Simulation summary

Within r2SCAN meta-GGA, cubic PbTiO$_3$ (Pm-3m, cubic) (initial space group: Pm-3m) is found to have a V/N of 12.2 Å³/atom. Experiment gives PbTiO3 (P4mm) a volume of 12.67 Å³/atom (158 K, diffraction).

Ta2NbN3 (Imm2) (+2.4% biaxial strain in the (001) plane, other dimensions held) was studied in r2SCAN meta-GGA, where its calculated band gap E$_g$ equals 0.00 eV.

Within DFT (PBEsol), Cs3ScCl6 (Fm-3m) (remark: doubtful) is found to have a harmonic mean of the directional hole effective masses of 3.405 m_e.

Within PBE+D3(BJ), NbSe$_2$ (P6$_3$/mmc, hexagonal) is found to have a V/N of 20.6 Å³/atom. Experiment gives NbSe2 (P63/mmc) a volume of 21.44 Å³/atom (diffraction).

Within DFT-LDA, HgGa$_2$As$_2$ (Cmmm, orthorhombic) is found to have a crystallographic density D$_x$ of 8.271 g/cm^3, a mean nearest-neighbour distance of 2.646 Å, a unit-cell edge length a of 3.764 Å, a lattice parameter b of 19.16 Å, a c-axis length of 2.728 Å and an average Hg-site bond length (6 nearest neighbors) of 2.756 Å.

Within DFT (PBE), MnFeNi$_6$ (P4/mmm, tetragonal) (+3.6% [001] uniaxial strain) is found to have an avg. transverse strain ε$_T$ of -1.173 %.

wurtzite BeTe was studied in AM05, where its minimum optical phonon frequency ω$_{min}$ at the Γ point (imaginary modes negative) equals 65.47 1/cm.

Within DFT (PBEsol), ordered Ta$_{1.5}$Nb$_{1.5}$Ga (Pmm2, orthorhombic) is found to have a density of states within about 0.2 eV of the Fermi energy of 1.335 states/eV per atom.

Within SCAN, Pb$_3$ZrTi$_2$O$_9$ (Pm, monoclinic) (remark: doubtful) is found to have an effective mass of electrons of 1.11 m_e.

Within GW (G0W0@PBE), NaBe$_2$BO$_3$F$_2$ (R32, rhombohedral) is found to have a calculated band gap E$_g$ of 8.78 eV.

Ga$_2$NP (P3m1, trigonal) (biaxially strained by +2% in the (0001) plane, cell otherwise fixed) was studied in SCAN, where its density of states within about 0.2 eV of the Fermi energy equals 0.068 states/eV per atom.

Within DFT (PBEsol), a two-dimensional (2D) nanosheet of FeCoO$_4$ (+3% in-plane biaxial strain) is found to have a density of states within about 0.2 eV of the Fermi energy of 0.623 states/eV per atom, a near-E$_F$ spin polarization of -78.73 %, a largest local spin magnetic moment μ$_{spin}$ of 1.920 μ_B, a strain energy E$_s$ of 18.26 meV atom⁻¹ and an average in-plane stress σ$_{2D}$ (+ tensile, − compressive) of 4.221 N/m.

Pb$_2$TiSnO$_6$ (Pmm2, orthorhombic) was studied in SevenNet-l3i5 (machine-learned potential) (remark: without LO-TO splitting), where its ω$_{max}$(Γ) equals 669 1/cm.

Within HSE03, NiAs$_2$O$_6$ (P-31m, trigonal) is found to have a net magnetization of 0.22 μB/atom.

HgInGaS4 (Aem2) was studied in DFT (PBEsol), where its harmonic mean of the directional hole effective masses equals 0.715 m_e.

wurtzite AlN (P6$_3$mc, hexagonal) (shear strain of +3.6% between the [0001] and [1-100] directions) was studied in GW (G0W0@LDA), where its calculated minimum vertical band gap equals 5.628 eV. Experiment gives unstrained AlN (adamantine, P63mc) a band gap of 6.2 eV (300 K).